Simulation summary

HSE12s run on Mn3Co4Ru2Bi3 (space group No. 44) (remark: doubtful: the reference from which the result counts may be unsound) finished: MnRu2Bi–MnCo2Bi mixing energy (Fm-3m endmembers as reference) = -13.18 meV atom⁻¹
r²SCAN+D3(BJ) run on beta-gallium selenide, started as P63/mmc (remark: without LO-TO splitting) finished: highest optical phonon frequency at Γ = 314 1/cm [measured: highest zone-centre phonon = 306.4 cm⁻¹ (hexagonal layered (beta), single crystal, Raman scattering)]
r2SCAN run on BeMg4S3Te2 (space group No. 160) finished: theoretical density = 3.045 g/cc, mean distance to the closest neighbouring atom = 2.481 angstrom, a = 4.099 angstrom, lattice parameter c = 51.45 angstrom, ⟨dNN⟩ (Mg site, 4-fold coordination) = 2.571 angstrom
LDA run on Si4C3Ge (space group No. 25) finished: DOS within ~0.2 eV of EF = 0.105 states/eV per atom
LDA run on calcium hafnate (space group No. 148) finished: mean atomic volume = 13 Å^3/atom
mBEEF run on alpha-germanium telluride (space group No. 160), at 1 GPa finished: computed band gap = 0.3 eV [measured: GeTe (distorted rock salt, R3m) at ambient pressure: band gap = 0.6 eV]
r2SCAN run on ordered AlSb0.75As0.25 (space group No. 166), at 1.5 GPa (remark: without LO-TO splitting) finished: highest optical phonon frequency at Γ = 291 1/cm
PET-OMat-S (machine-learned potential) run on La2CoNi5Cu4 (space group No. 65) finished: mean atomic volume = 15 Å^3/atom
SCAN run on iridium monosilicide (space group No. 129) (remark: doubtful: it includes the strain energy of another functional's geometry) finished: ΔHf = -0.5 eV/atom [measured: IrSi (Pnma): formation enthalpy = -134 kJ/mol (298 K)]
SevenNet-l3i5 (machine-learned potential) run on Pd3Al (space group No. 127) finished: elastic constant C44 = 66.48 GPa, νH = 0.353, polycrystalline P-wave velocity = 4.904 km/s, polycrystalline transverse sound velocity = 2.335 km/s, ΘD (elastic) = 316.4 K
HSE06 run on NbZr5C6 (space group No. 164) finished: ΔHf = -1.0 eV/atom
Stillinger-Weber (force field) run on Cd3Zn3SeTe5 (space group No. 156), +1% uniaxial strain along [0001] finished: E_strain = 0.627 meV atom⁻¹, uniaxial stress σ (positive in tension) = 0.673 GPa
PBEsol run on Mg3Ir2RhSn3 (space group No. 189), on the lattice of Mg3Ir2RhGa3 finished: ρab (phonon-limited, 300 K) = 10.40 uOhm cm, c-axis electron-phonon resistivity at 300 K = 23.34 uOhm cm, electron-phonon coupling constant λ = 0.253, electron MFP at 300 K = 14.82 nm
BEEF-vdW run on Cr5MoSi2 (space group No. 115) finished: mean atomic volume = 12 Å^3/atom
rVV10 run on LiS8 (space group No. 2), at 4.5 GPa finished: mean atomic volume = 19 Å^3/atom
PBEsol run on ordered Ba0.5Sr0.5ZnGe (space group No. 164) finished: mean atomic volume = 25 Å^3/atom
r2SCAN run on NaICl2 (space group No. 166) finished: mean atomic volume = 31 Å^3/atom
optB86b-vdW run on HfRuFeAl (space group No. 216) finished: total magnetic moment per atom = 0.2 μ_B/atom
rev-vdW-DF2 run on Rb2PdF5 (space group No. 123), +2.4% biaxial strain in the (100) plane finished: DOS within ~0.2 eV of EF = 0.076 states/eV per atom, E_strain = 5.322 meV atom⁻¹, average in-plane stress (tensile positive) = 1.623 GPa
PBEsol run on K2CuBi (space group No. 63) finished: mean atomic volume = 33 Å^3/atom
HSE06 run on RuCu2Al3 (space group No. 164) finished: mean atomic volume = 13 Å^3/atom
r2SCAN run on Nb5Ni (space group No. 65) finished: longest Ni–X distance (X = first-shell neighbor) = 3.303 angstrom
rVV10 run on InAlS3 (space group No. 36) finished: ΔHf = -1.0 eV/atom
MS-PBEl run on ordered Ta0.75Nb0.25Cr2 (space group No. 115) finished: DOS within ~0.4 eV of EF = 0.980 states/eV per atom, TaCr2–NbCr2 mixing energy (Fd-3m endmembers as reference) = -0.342 meV atom⁻¹
PET-MAD-S 1.6 (machine-learned potential) run on zircon-type calcium chromate finished: mean κ_lat (T = 300 K) = 5.120 W/m-K, κph(300 K) perpendicular to the c axis = 4.306 W/m-K, c-axis κ_lat at 300 K = 6.747 W/m-K, mean phonon thermal conductivity κph at 300 K, excluding phonon-isotope scattering = 5.141 W/m-K
HSE06 run on YGaCO (space group No. 166), on the lattice of YAlCO finished: computed band gap = 1.6 eV
PBEsol run on Ga3AlN3P (space group R3m) finished: mean atomic volume = 13 Å^3/atom
PET-OMat-S (machine-learned potential) run on ZrPtCoZn (space group No. 119) finished: mean atomic volume = 16 Å^3/atom
PBEsol run on TaIrAl (space group No. 189) finished: room-temperature resistivity = 57 uOhm cm
PBEsol run on Ba2Au3Si (space group No. 25) finished: theoretical density = 9.250 g/cc, mean distance to the closest neighbouring atom = 2.812 angstrom, a = 4.485 angstrom, b-axis lattice constant = 4.547 angstrom, lattice parameter c = 7.866 angstrom, ⟨dNN⟩ (Si site, 3-fold coordination) = 2.463 angstrom
HSE06 run on CuAgBi (space group No. 186), on the lattice of CuInBi finished: softest optical mode frequency at q = 0 (negative if unstable) = 21.23 1/cm
HISS run on MnSiO3 (space group R-3), +0.8% biaxial strain in the (0001) plane finished: softest optical mode frequency at q = 0 (negative if unstable) = 179.4 1/cm